Calculations on YTl2InBr6 [R3] with DD-r2SCANH yield a calculated max. energy gap near E_F of 4.822 eV and a calculated HOMO-LUMO gap of 4.822 eV. With HSE06 hybrid DFT, we obtain for FeTeO3F [P21/c] (remark: not the ground state) a calculated max. energy gap near E_F of 3.388 eV, a calculated HOMO-LUMO gap of 3.388 eV and a largest on-site spin moment of 4.167 Bohr magnetons. With HSE06+D3(BJ), we obtain for tetradymite-type Sb2SeTe2 [R-3m] a calculated max. energy gap near E_F of 0.468 eV and a calculated HOMO-LUMO gap of 0.468 eV. In the lab, it shows a band gap of 0.34 eV (296 K, optical transmission). Calculations on RbNbCl6 [R-3m] with DFT (PBEsol) yield a calculated max. energy gap near E_F of 1.923 eV and a calculated HOMO-LUMO gap of 1.923 eV. Calculations on Ta substituting for Al in ScAlO3 perovskite [Pnma] (12.5% Ta) with HSE06 hybrid DFT yield a calculated max. energy gap near E_F of 4.131 eV, a calculated HOMO-LUMO gap of 1.746 eV, a total spin moment m_s of the cell of 2 Bohr magnetons and a largest on-site spin moment of 0.713 Bohr magnetons. With HISS, we obtain for Ti replacing Cu (Ti_Cu) in 3R-LaCuO2 (1-in-8 replacement) a calculated max. energy gap near E_F of 1.790 eV, a calculated HOMO-LUMO gap of 1.419 eV and a total spin moment m_s of the cell of 3 Bohr magnetons. With HSE06 hybrid DFT, we obtain for B replacing Si (B_Si) in monoclinic lanthanum monosilicate (1-in-4 replacement) a calculated max. energy gap near E_F of 3.859 eV, a calculated HOMO-LUMO gap of 2.313 eV, a total spin moment m_s of the cell of 1 Bohr magnetons and a largest on-site spin moment of 0.599 Bohr magnetons. Experiment gives La2SiO5 (P21/c) an optical gap of 4.94 eV (undoped, indirect Tauc plot, diffuse reflectance). With r2SCAN0, we obtain for ordered Sb2S1.5Se0.5Te [Cm] a calculated max. energy gap near E_F of 0.951 eV and a calculated HOMO-LUMO gap of 0.951 eV. Calculations on Te replacing As (Te_As) in ordered AlP0.5As0.5 [P-4m2] (1-in-8 replacement) with r2SCAN meta-GGA yield a calculated max. energy gap near E_F of 1.598 eV and a calculated HOMO-LUMO gap of 0.000 eV. Calculations on Si substituting for C (site 2 of 2) in LiC2O2 [C2/m] (1 in 20) with r2SCAN meta-GGA yield a calculated max. energy gap near E_F of 1.925 eV and a calculated HOMO-LUMO gap of 1.925 eV. With MS1, we obtain for a neutral O interstitial (O_i) in Na2PdH4 [I4/mmm] (28-site supercell) a calculated max. energy gap near E_F of 2.575 eV and a calculated HOMO-LUMO gap of 2.575 eV. With DD-RSH-CAM, we obtain for Zr substituting for Sn in Sn2TiO4 [P42/mbc] (1 in 8) (remark: doubtful) a calculated max. energy gap near E_F of 1.736 eV. In the lab, undoped Sn2TiO4 (P42/mbc) shows a band gap of 1.5 eV (powder, surface photovoltage spectroscopy). Calculations on Ir substituting for Sr in SrSnO3 [Imma] (1 in 8) with MS-B86bl (remark: doubtful) yield a calculated max. energy gap near E_F of 0.453 eV. Experimentally, undoped SrSnO3 (Pnma) has a band gap of 4.0 eV (approximate value). Calculations on a neutral As monovacancy (V_As) (8-fold site) in BaSrZnAs2 [Cmc2_1] (30-site supercell) with HSE06 hybrid DFT yield a calculated max. energy gap near E_F of 0.431 eV, a calculated HOMO-LUMO gap of 0.251 eV, a total spin moment m_s of the cell of 1 Bohr magnetons and a largest on-site spin moment of 0.112 Bohr magnetons. With HSE06 hybrid DFT, we obtain for Ba2ThCu2S5 [C2/m] a calculated max. energy gap near E_F of 1.744 eV and a calculated HOMO-LUMO gap of 1.744 eV. In experiments on Ba2ThCu2S5 (C2/m), the band gap is 1.86 eV (single crystal, single-crystal optical measurement). Calculations on I substituting for S (site 2 of 3) in As2S5 [C2/c] (1 in 20) with B1WC yield a calculated max. energy gap near E_F of 1.166 eV, a calculated HOMO-LUMO gap of 0.722 eV, a total spin moment m_s of the cell of 0.990 Bohr magnetons and a largest on-site spin moment of 0.168 Bohr magnetons. Experiment gives undoped As2S5 (amorphous) an optical gap of 2.2 eV (optical absorption edge). Calculations on Au replacing Ca (Au_Ca) in davemaoite (monocalcium silicate) [Pm-3m] (1-in-8 replacement) with HSE06 hybrid DFT (remark: doubtful: the cell's symmetry or starting geometry may have kept it from a lower structure) yield a calculated max. energy gap near E_F of 4.025 eV and a calculated HOMO-LUMO gap of 0.468 eV. With DFT (PBEsol), we obtain for Ga replacing Si (Ga_Si) (site 7 of 7) in GeSi13 [Cm] (1-in-65 replacement) a calculated max. energy gap near E_F of 0.237 eV and a calculated HOMO-LUMO gap of 0.000 eV. Calculations on Cu replacing Se (Cu_Se) (site 1 of 2) in gamma-indium(II) selenide [R3m] (1-in-14 replacement) with HSE06 hybrid DFT yield a calculated max. energy gap near E_F of 0.983 eV and a calculated HOMO-LUMO gap of 0.000 eV. Experimentally, undoped InSe (γ, R3m) has a band gap of 1.25 eV (single crystal, 298 K, PL peak energy, exfoliated multilayer flake about 20 nm thick, photoluminescence). With r2SCAN50, we obtain for a neutral V-on-Zn antisite (6-fold site) in ZnV2O4 [R3m] (28-atom cell) (remark: doubtful) a calculated max. energy gap near E_F of 3.968 eV. With HSE06 hybrid DFT, we obtain for a neutral Al antisite on the Ga site (Al_Ga) (site 1 of 3) in Ga3Al2N4P [Cm] (30-site supercell) a calculated max. energy gap near E_F of 1.287 eV and a calculated HOMO-LUMO gap of 1.287 eV. With DD-r2SCANH, we obtain for ordered Mg0.25Zn0.75S0.25Se0.75 [Cm] a calculated max. energy gap near E_F of 3.409 eV and a calculated HOMO-LUMO gap of 3.409 eV. Calculations on ordered PbS0.5Te0.5 [R3m] with HSE06 hybrid DFT yield a calculated max. energy gap near E_F of 1.451 eV and a calculated HOMO-LUMO gap of 1.451 eV. Calculations on K2TlAsCl6 [R3] with HSE06 hybrid DFT yield a calculated max. energy gap near E_F of 2.950 eV and a calculated HOMO-LUMO gap of 2.950 eV.